formula  space group  case  method  remark  result  measured
tetragonal CuIn2PS2  I-4m2  -  PBEsol  -  VRH shear modulus G 27.48 GPa; Young's modulus (Voigt–Reuss–Hill average) 73.13 GPa; elastic modulus C11 121.5 GPa; elastic modulus C12 36.86 GPa; elastic modulus C13 59.97 GPa; elastic modulus C33 91.52 GPa  -
tetragonal LaInAl3  I4mm  -  PBEsol  -  average volume per atom 22.1 A^3/atom  -
TiCr2  Fd-3m  +2.25% shear strain between [001] and [110]  r2SCAN  -  lowest zone-center optical phonon frequency (negative if imaginary) 234.8 cm⁻¹  -
LiZrRuAs  F-43m  -  SCAN+rVV10  -  electron band mass 0.29 m0  -
orthorhombic SiS2  -  -0.5% uniaxial strain along [100]  HSE06+D3  -  unit-cell parameter a 5.538 Å; b-axis lattice constant 10.20 Å; cell length c 5.534 Å; ρ 1.959 g/cm³; average nearest-neighbor distance 2.125 Å; shortest S–neighbor distance in the first coordination shell 2.125 Å  SiS2 (Ibam): a = 5.564 Å (structure determination, on the paper's own axes); unstrained SiS2 (orthorhombic, Ibam): density = 2.04 g/cm³
tetragonal ScZrS  P4/nmm  -  HISS  -  average volume per atom 20.0 A^3/atom  -
monoclinic BaSr3Cu4Sb4  C2/m  -  HSE06  doubtful  computed electronic band gap 0.44 eV  -
tetragonal MgAg2SiTe4  I-42m  -2% biaxial strain in the (100) plane  PBEsol  -  lowest zone-center optical phonon frequency (negative if imaginary) 22.26 cm⁻¹  -
In2Ga2AlSb5  R3m  -  PBEsol  -  lowest zone-center optical phonon frequency (negative if imaginary) 26.45 cm⁻¹; κl,avg (300 K) 10.31 W/mK; κ_lat ⊥ c at 300 K 11.44 W/mK; mean phonon thermal conductivity κph at 300 K, excluding phonon-isotope scattering 10.41 W/mK  -
trigonal Zr2SSeTe2  P3m1  -  rVV10  -  density of electronic states g(E) within roughly 0.2 eV on either side of the Fermi level 0.498 states/eV per atom; VRH shear modulus G 6.88 GPa; Young's modulus (Voigt–Reuss–Hill average) 19.33 GPa; elastic modulus C11 63.84 GPa; elastic modulus C12 47.07 GPa; elastic modulus C13 17.10 GPa  -
half-Heusler NbIrGe  F-43m  +1.5% uniaxial strain along [111]  HSE06  -  computed electronic band gap 1.28 eV  -
cubic In4AsP3  Pm-3m  -2% uniaxial strain along [110]  OFR2  -  density of electronic states g(E) within roughly 0.2 eV on either side of the Fermi level 0.561 states/eV per atom; E(ε) − E(0) 2.157 meV per atom; axial stress under uniaxial loading (tensile positive) -1.839 GPa  -
hexagonal WH  P63/mmc  -1.5% biaxial strain in the (0001) plane  HISS+SOC  -  average volume per atom 8.5 A^3/atom  -
InSb3Se2Te4  R3m  on the lattice of BiSb3Se2Te4  r2SCAN+D3(BJ)  -  computed Eg^dir 0.380 eV  -
tetragonal MgSc3Ru2  P4/mmm  -  AM05  -  average volume per atom 18.5 A^3/atom  -
rhombohedral Hg3ZnSTe3  R3m  -  evGW0@r2SCAN  -  computed electronic band gap 0.42 eV  -
rhombohedral Ba6MgZnSe8  R32  -  r2SCAN  -  ΔEf -2.03 eV atom⁻¹  -
tetragonal Ti2WIn  P4/mmm  -  HSE03+SOC  -  average volume per atom 17.3 A^3/atom  -
Ba2Zn4Bi3P  C222  +1.5% biaxial strain in the (001) plane  r2SCAN+SOC  doubtful  density of electronic states g(E) within roughly 0.2 eV on either side of the Fermi level 0.246 states/eV per atom; E(ε) − E(0) 3.198 meV per atom  -
trigonal Ga3BN3P  P3m1  -  r2SCAN  -  average volume per atom 11.6 A^3/atom  -
monoclinic SrThBr6  C2/m  -  HSE06+D3(BJ)  -  average volume per atom 36.3 A^3/atom  -
MgZr3N  Pmmm  at 12 GPa  LDA  -  density of electronic states g(E) within roughly 0.2 eV on either side of the Fermi level 0.612 states/eV per atom  -
orthorhombic Ca2MnO3  Immm  -  PBEsol  -  computed electronic band gap 1.48 eV  -
rhombohedral Sr3Bi2S4Te2  R-3m  -  mTASK  -  computed electronic band gap 1.97 eV  -